| Formula | Symmetry | Case | Method | Remark | Result | expt. |
|---|---|---|---|---|---|---|
| Pd2Au2Al | I4/mmm | - | r²SCAN | - | electronic density of states near the Fermi level (within about 0.2 eV) 0.278 states/eV per atom; ħω_p (directional average) 6.613 eV; ωp (basal plane) 6.577 eV; unscreened plasma frequency along c 6.684 eV; ρ0λ averaged over transport directions 11.16 10⁻¹⁶ Ω m²; in-plane ρλ product 10.57 10⁻¹⁶ Ω m² | - |
| LaTiPd2 | P4/mmm | - | HSE06 | - | electronic density of states near the Fermi level (within about 0.2 eV) 0.511 states/eV per atom; mean Fermi velocity ⟨vF⟩ 5.915 10⁵ m/s | - |
| HfZr2Co6Sn3 | Immm | - | PBEsol+SOC | - | electronic density of states near the Fermi level (within about 0.4 eV) 0.490 states/eV per atom; largest atomic spin magnetic moment 1.068 Bohr magnetons; maximum absolute m_orb over all atomic sites 0.056 Bohr magnetons | - |
| Cd2GeO4 | C2/m | - | PBEsol | doubtful: two programs disagree under PBEsol | static dielectric constant κ 21 | - |
| Mn3HgTe4 | P1 | +3% uniaxial strain along [010], other dimensions held | HSE06 | - | largest atomic spin magnetic moment 4.500 Bohr magnetons | - |
| NaSnAs | R3m | - | MS2 | - | volume 27 Å^3/atom | - |
| Hf3TiCN3 | Pmmm | - | LDA | - | electronic density of states near the Fermi level (within about 0.2 eV) 0.355 states/eV per atom | - |
| LiCu3 | Pm-3m | - | PBEsol | - | volume 11 Å^3/atom | - |
| Ga2Al2N3P | Cm | - | HSE06 | - | calculated minimum direct band gap 0.637 eV | - |
| MgHgZn3Se5 | R3m | using the MgHgZn3S5 cell parameters | HSE06 | - | calculated bandgap energy 1.7 eV | - |
| Gd2La2ON3 | Pm | - | PBEsol | - | polycrystalline Poisson's ratio ν (Hill average) 0.255; longitudinal sound speed in the polycrystalline material 5.579 km s⁻¹; isotropic aggregate VS 3.201 km s⁻¹; θD from the mean sound velocity 419.2 K | - |
| Li2YScSe2S2 | P2/m | - | r2SCAN+D3(BJ)-ATM | - | E_f -2.0 eV/atom | - |
| CdHg2Se2Te | Cmc21 | - | r²SCAN | - | E_f -0.4 eV/atom | - |
| Mg5OTe4 | I-4m2 | - | r²SCAN | doubtful | conduction-band effective mass 0.20 m0 | - |
| K2AuAs | Cmcm | - | r²SCAN | doubtful | static dielectric constant κ 12 | - |
| LaCu2Ga3 | P6/mmm | +1.6% biaxial strain in the (10-10) plane | HISS | - | volume 18 Å^3/atom | - |
| Ti2TaZrN4 | I4/mmm | - | HSE06 | - | calculated bandgap energy 0.0 eV | - |
| scheelite-type YAsO4 | - | - | MACE-MPA-0 (machine-learned potential) | without LO-TO splitting | ω_max(Γ) 773 cm-1 | YAsO4 (I41/amd): highest zone-centre phonon = 888 cm⁻¹ (powder, Raman) |
| Cu2Si | P-62m | - | r2SCAN+rVV10 | - | volume 12 Å^3/atom | - |
| Nb2NiAl3 | P6_3/mmc | - | r²SCAN | - | E_f -0.6 eV/atom | - |
| Cu2ZnSnS4 | I-42m | +1.5% uniaxial strain along [100] | PBEsol | without LO-TO splitting | ω_max(Γ) 341 cm-1 | unstrained Cu2ZnSnS4 (I-4): highest zone-centre phonon = 352 cm⁻¹ (single crystal, polarised Raman scattering) |
| Cd3Be2SSe4 | R3m | - | SevenNet-l3i5 (machine-learned potential) | - | GH 14.98 GPa; E_Hill 40.72 GPa; elastic stiffness c11 61.68 GPa; elastic stiffness c12 35.73 GPa; elastic stiffness c13 34.71 GPa; elastic stiffness c33 115.2 GPa | - |
| Pb3HgSeTe3 | Amm2 | - | LDA | - | B0 33 GPa | - |
| half-Heusler NaZnSb | - | - | HSE06 | - | conduction-band effective mass 0.04 m0 | - |